rock-salt scandium monoselenide [Fm-3m]
functional: PET-MAD-S 1.6 (machine-learned potential)
volume: 20.3 Å³/atom
experiment: volume = 20.09 Å³/atom (diffraction)

Ag2In4BiSbTe4 [C222]
functional: r2SCAN
volume: 35.1 Å³/atom

Sc2GeTe4 (0 0 1) surface [P-1], t_film = 12.8 Å
functional: PBEsol
ionization energy: 4.79 eV

HfGeO4 [P-421m]
functional: HSE06
calculated band gap: 4.42 eV

YZnIn6 [P4/mmm], Pb substituting for In (site 1 of 2), 1 in 24
functional: r2SCAN
substitution energy: 0.14 eV

Sc2Zr6SO [Fm-3m]
functional: PBEsol
volume: 20.3 Å³/atom

KAg3Cl5F [Amm2]
functional: r2SCAN
density: 3.834 g/cm³
mean distance to the nearest neighbour: 2.433 Å
lattice constant a: 4.055 Å
lattice constant b: 8.871 Å
lattice constant c: 13.46 Å
mean distance from Cl to its 2 nearest neighbours: 2.544 Å

SrMgZn2Ge2 (11-20) surface [P-3m1], t_film = 8.6 Å
functional: HSE12s
ionization energy: 3.42 eV

Y3PO3 [P-1], F on the O site (site 3 of 3), 1 of 12 replaced
functional: PBEsol
remark: doubtful
net spin moment of the cell: 0.424 μB
largest spin moment on one atom: 0.021 μB

CaAgCuSi2 [I-4m2], (100) surface, 8.2 Å film
functional: LDA
remark: doubtful: it includes the strain energy of another functional's geometry
surface energy: 1.29 J/m2

rubidium ozonide [P21/c]
functional: HSE06
remark: doubtful: it includes the strain energy of another functional's geometry
formation energy: -0.36 eV/atom

Pt3Te8 [R-3], (0001) surface, 10.8 Å film
functional: PBEsol
calculated band gap: 0.00 eV

TiMo3Al12 [Cm], Nb substituting for Mo (site 1 of 3), 1 in 6
functional: PBEsol
remark: doubtful: the average over energy may be far from the value at the Fermi level itself, and can even change the other way
density of states within about 0.4 eV of the Fermi level: 0.397 states/eV per atom

Fe4Co4PtNi (0 1 0) surface [Amm2], t_film = 3.6 Å
functional: BLYP
density of states within about 0.2 eV of the Fermi level: 1.341 states/eV per atom
spin polarisation near the Fermi level: -71.82 %
largest spin moment on one atom: 2.933 μB

La2PdO2 (1 0 1) surface [I4/mmm], t_film = 11.3 Å
functional: mBEEF
ionization energy: 2.12 eV

SrHfIr2Al [I-4m2], neutral Hf vacancy, 25-atom cell, from the pure elements
functional: PET-OMat-S (machine-learned potential)
formation energy: 3.22 eV